Crystal	Symmetry	Case	measured	Theory	Remark	Result
In2SbBi	P4mm	+2.25% [100] uniaxial strain, lateral dimensions fixed	-	LDA	-	mean density of states in a window of roughly ±0.2 eV centred on E_F 0.295 states/eV per atom; average Fermi velocity 6.311 10⁵ m/s
AuInAs2	P4/mmm	-	-	LDA+SOC	-	mean density of states in a window of roughly ±0.2 eV centred on E_F 0.491 states/eV per atom; average Fermi velocity 8.402 10⁵ m/s
ThAl2	P6/mmm	+2.4% uniaxial strain along [0001]	-	PBEsol	-	mean density of states in a window of roughly ±0.2 eV centred on E_F 0.222 states/eV per atom; elastic strain energy 2.498 meV/atom; uniaxial stress (tension positive) 1.535 GPa
AuCuSn8	C222	+2% uniaxial strain parallel to [100]	-	r2SCAN	doubtful	mean density of states in a window of roughly ±0.2 eV centred on E_F 0.433 states/eV per atom
TiMoNb3Ru5	Pm	+3% uniaxial strain along [100]	-	PBE	-	mean density of states in a window of roughly ±0.2 eV centred on E_F 0.748 states/eV per atom; elastic strain energy 9.772 meV/atom; uniaxial stress (tension positive) 6.498 GPa
Zr2Fe	I4/mcm	+1.12% shear strain between [001] and [110]	-	LDA	-	mean density of states in a window of roughly ±0.2 eV centred on E_F 1.007 states/eV per atom; elastic strain energy 0.192 meV/atom; shearing stress 0.299 GPa
Hf3Co3Ge2Si	P-62m	in the Ti3Co3Ge2Si lattice	-	PBE	-	mean density of states in a window of roughly ±0.2 eV centred on E_F 0.636 states/eV per atom
NiMo2	Fm-3m	-	-	LDA	-	mean density of states in a window of roughly ±0.2 eV centred on E_F 1.292 states/eV per atom
TiNbSiGe	Pmmm	+3% uniaxial strain along [001], other dimensions held	-	PBE	-	mean density of states in a window of roughly ±0.2 eV centred on E_F 0.577 states/eV per atom
NiAgSn2Al2	P-6m2	-	-	PBEsol	-	mean density of states in a window of roughly ±0.2 eV centred on E_F 0.371 states/eV per atom
Co3PtGeSi3	R3	(0001) biaxial strain, ε = +1.2%	-	PBE	-	mean density of states in a window of roughly ±0.2 eV centred on E_F 0.467 states/eV per atom; elastic strain energy 3.186 meV/atom; average in-plane stress (tensile positive) 3.448 GPa
NbMoN2	P-6m2	-	-	PBE	-	mean density of states in a window of roughly ±0.2 eV centred on E_F 0.434 states/eV per atom; average Fermi velocity 4.057 10⁵ m/s
TaMo2S5Se	-	2D form	-	PBE	-	mean density of states in a window of roughly ±0.2 eV centred on E_F 0.340 states/eV per atom
Heusler Rh2CuSn	Fm-3m	-	-	PBEsol	-	mean density of states in a window of roughly ±0.2 eV centred on E_F 0.392 states/eV per atom; average Fermi velocity 5.169 10⁵ m/s
Nb2CO	R-3m	+2% uniaxial strain parallel to [1-100]	-	PBEsol	-	mean density of states in a window of roughly ±0.2 eV centred on E_F 0.305 states/eV per atom; average Fermi velocity 7.079 10⁵ m/s; elastic strain energy 4.009 meV/atom; uniaxial stress (tension positive) 5.643 GPa
CoNiAl2	Pmn21	in the CoNiSi2 lattice	-	BLYP	-	mean density of states in a window of roughly ±0.2 eV centred on E_F 0.675 states/eV per atom; largest on-site spin moment 0.000 μ_B
B2 AlRu	Pm-3m	-	shear modulus = 106 GPa (polycrystal, experimental column of Table 8), Young's modulus = 267 GPa	optB88-vdW	-	mean density of states in a window of roughly ±0.2 eV centred on E_F 0.814 states/eV per atom; average Fermi velocity 5.424 10⁵ m/s; modulus of rigidity (Hill average) 103.0 GPa; Hill Young's modulus E_H 263.8 GPa; elastic stiffness constant C11 313.4 GPa; elastic stiffness constant C12 143.7 GPa
IrNiGeSi	Pmn21	in the IrPtGeSi lattice	-	r2SCAN	-	mean density of states in a window of roughly ±0.2 eV centred on E_F 0.189 states/eV per atom
TaNb2C3	Immm	-1.5% uniaxial strain along [001]	-	r2SCAN	-	mean density of states in a window of roughly ±0.2 eV centred on E_F 0.321 states/eV per atom; elastic strain energy 4.074 meV/atom; uniaxial stress (tension positive) -7.896 GPa
MnBi	P63/mmc	+2.4% biaxial strain in the (0001) plane, other dimensions held	unstrained MnBi (P63/mmc): ordered moment = 3.8 μB (powder, for Mn, 293 K, form factor extrapolated to H = 0, neutron diffraction)	rVV10	-	mean density of states in a window of roughly ±0.2 eV centred on E_F 0.481 states/eV per atom; average Fermi velocity 5.271 10⁵ m/s; spin polarisation in the vicinity of the Fermi level 2.44 %; largest on-site spin moment 3.547 μ_B; average in-plane stress (tensile positive) 2.727 GPa
Sc2PCl3	P4/mmm	-	-	PW91	-	mean density of states in a window of roughly ±0.2 eV centred on E_F 0.360 states/eV per atom; modulus of rigidity (Hill average) 35.44 GPa; Hill Young's modulus E_H 89.16 GPa; elastic stiffness constant C11 135.2 GPa; elastic stiffness constant C12 25.82 GPa; elastic stiffness constant C13 10.71 GPa
C54 TiSi2	-	-	-	r2SCAN	-	mean density of states in a window of roughly ±0.2 eV centred on E_F 0.344 states/eV per atom
C40 VSi2	P6422	-4.5% uniaxial strain along [11-20], other dimensions held	-	PBE	-	mean density of states in a window of roughly ±0.2 eV centred on E_F 0.579 states/eV per atom; elastic strain energy 33.46 meV/atom; uniaxial stress (tension positive) -19.73 GPa
NaCl-type LaTe	-	-	-	PBEsol	-	mean density of states in a window of roughly ±0.2 eV centred on E_F 0.670 states/eV per atom; average Fermi velocity 6.663 10⁵ m/s; modulus of rigidity (Hill average) 23.48 GPa; Hill Young's modulus E_H 62.60 GPa; elastic stiffness constant C11 162.1 GPa; elastic stiffness constant C12 12.57 GPa
AuAlTeSe	P4/nmm	(001) biaxial strain, ε = -0.5%	-	LDA	-	mean density of states in a window of roughly ±0.2 eV centred on E_F 0.238 states/eV per atom
Au2CdSnTe4	I-42m	at p = 1 GPa	-	PBE	-	mean density of states in a window of roughly ±0.2 eV centred on E_F 0.115 states/eV per atom
Ag	-	-	shear modulus = 30.3 GPa (fcc), Young's modulus = 80 GPa (bulk), C11 = 119 GPa (single crystal), C12 = 89.4 GPa (single crystal)	optB88-vdW	-	mean density of states in a window of roughly ±0.2 eV centred on E_F 0.265 states/eV per atom; average Fermi velocity 14.38 10⁵ m/s; modulus of rigidity (Hill average) 27.83 GPa; Hill Young's modulus E_H 76.95 GPa; elastic stiffness constant C11 124.7 GPa; elastic stiffness constant C12 101.5 GPa
GaAlNSb	Pmm2	-	-	PBE+D3(BJ)	-	mean density of states in a window of roughly ±0.2 eV centred on E_F 0.306 states/eV per atom; average Fermi velocity 7.699 10⁵ m/s
BP	P-6m2	-	-	GFN1-xTB (tight binding)	-	mean density of states in a window of roughly ±0.2 eV centred on E_F 0.417 states/eV per atom; average Fermi velocity 10.35 10⁵ m/s; E − E_ZB 1159 meV/atom
Sc3AlN	Pm-3m	on the lattice of Sc3InN	unstrained Sc3AlN (cubic, Pm-3m): Young's modulus = 249 GPa	LDA	-	mean density of states in a window of roughly ±0.2 eV centred on E_F 0.453 states/eV per atom; modulus of rigidity (Hill average) 90.15 GPa; Hill Young's modulus E_H 213.0 GPa; elastic stiffness constant C11 237.2 GPa; elastic stiffness constant C12 48.58 GPa; elastic stiffness constant C44 87.47 GPa
TaPtS4	P2/m	in the TaPtSe4 lattice	-	LDA	-	mean density of states in a window of roughly ±0.2 eV centred on E_F 0.536 states/eV per atom
TiWN	Cm	ε_biax = -2.25% in the (001) plane, all other strains zero	-	rev-vdW-DF2	-	mean density of states in a window of roughly ±0.2 eV centred on E_F 0.348 states/eV per atom